Calculated properties

| Formula | Symmetry | System | Method | Remark | Result | lab value |
|---|---|---|---|---|---|---|
| AlGa4P3NSb | Cm, no. 8 | - | LDA | doubtful: it includes the strain energy of another functional's geometry | energy of mixing from Ga4AlP4Sb and Ga4AlN4Sb in the Imm2 structure 44.12 meV/atom | - |
| ZnCuIrZr | I-4m2, no. 119 | - | vdW-DF-cx | - | formation energy -0.45 eV/atom | - |
| NiC2N2SeS | Cm, no. 8 | uniaxially strained by +3% along [010] | r2SCAN+rVV10 | - | longest distance from N to its first shell of neighbours 1.166 Å; mean transverse strain -0.731 % | - |
| Pd2MgCa2 | Immm, no. 71 | biaxially strained by +2.4% in the (001) plane | PBEsol | - | volume 22.6 Å³/atom | - |
| Pb2MgS3 | Immm, no. 71 | - | PBEsol | - | formation energy -0.82 eV/atom | - |
| PtTeS | P3m1, no. 156 | - | r2SCAN+D3(BJ) | - | volume 20.8 Å³/atom | - |
| wurtzite InP | P63mc | +1% uniaxial strain along [1-100] | GLLB-SC | - | theoretical band gap 1.38 eV | InP (P63mc): band gap = 1.42 eV (nanostructure, 300 K, photoluminescence) |
| rhombohedral perovskite AlBiO3 | - | strained +6.75% in shear between [1-100] and [11-20] | HSE06 | - | theoretical band gap 3.79 eV | - |
| Co3LuB2 | P6/mmm, no. 191 | - | r2SCAN | - | resistivity times mean free path, ρλ (along c) 4.660 10⁻¹⁶ Ω m² | - |
| KRbH2F4 | I422 | - | PBEsol | - | electron effective mass 0.54 m_e | - |
| AuSrO2 | C2/m, no. 12 | - | r2SCAN | - | lattice constant a 7.088 Å; lattice constant b 9.854 Å; lattice constant c 3.624 Å; density 8.308 g/cm³; mean distance to the nearest neighbour 2.161 Å; β of the conventional cell 90.07 ° | - |
| GaCo2Ge2 | P-3m1, no. 164 | - | PBEsol | - | formation energy -0.28 eV/atom | - |
| Al5InAs3Sb3 | P3m1, no. 156 | biaxially strained by -1% in the (11-20) plane | PBEsol | - | volume 26.5 Å³/atom | - |
| NaSe | C2/m, no. 12 | - | vdW-DF-cx | - | theoretical smallest direct gap 0.651 eV | - |
| BiCa4TeSBr | I-4m2, no. 119 | - | MS1 | - | formation energy -1.63 eV/atom | - |
| Zn3AuPt2 | P4/mmm, no. 123 | at a pressure of 4.5 GPa | r2SCAN | - | volume 14.3 Å³/atom | - |
| Al2Te5 | Cmc21 | +2% biaxial strain in the (001) plane, other dimensions held | rVV10 | without LO-TO splitting | highest zone-center phonon 352 cm-1 | - |
| ScNaCs2H6 | Fm-3m, no. 225 | - | r2SCAN+D3(BJ) | - | theoretical smallest direct gap 3.303 eV | - |
| Sn2Ge7Si3 | P3m1, no. 156 | - | optB88-vdW | - | volume 25.1 Å³/atom | - |
| Mo3Rh2Co | P-6m2 | - | mBEEF | - | density of states within about 0.2 eV of the Fermi level 0.950 states/eV per atom; spin polarisation near the Fermi level -6.56 %; largest spin moment on one atom 1.186 μB | - |
| Y2H2SeS3 | Pm, no. 6 | - | HSE06+D3(BJ) | - | theoretical smallest direct gap 3.111 eV | - |
| SeOF2 | P1, no. 1 | at a pressure of 1 GPa | HSE06+D3(BJ) | - | lowest optical phonon at the zone centre (negative if imaginary) 105.5 cm⁻¹ | - |
| KNaMg2Si4O10F2 | C2/m | - | r2SCAN | - | lattice constant a 5.291 Å; lattice constant b 9.079 Å; lattice constant c 10.24 Å; density 2.898 g/cm³; mean distance to the nearest neighbour 1.791 Å; β of the conventional cell 101.3 ° | - |
| Pb3CdTe4 | Pmm2, no. 25 | - | v2-sregTM | - | hole mass (harmonic mean over directions) 0.131 m_e | - |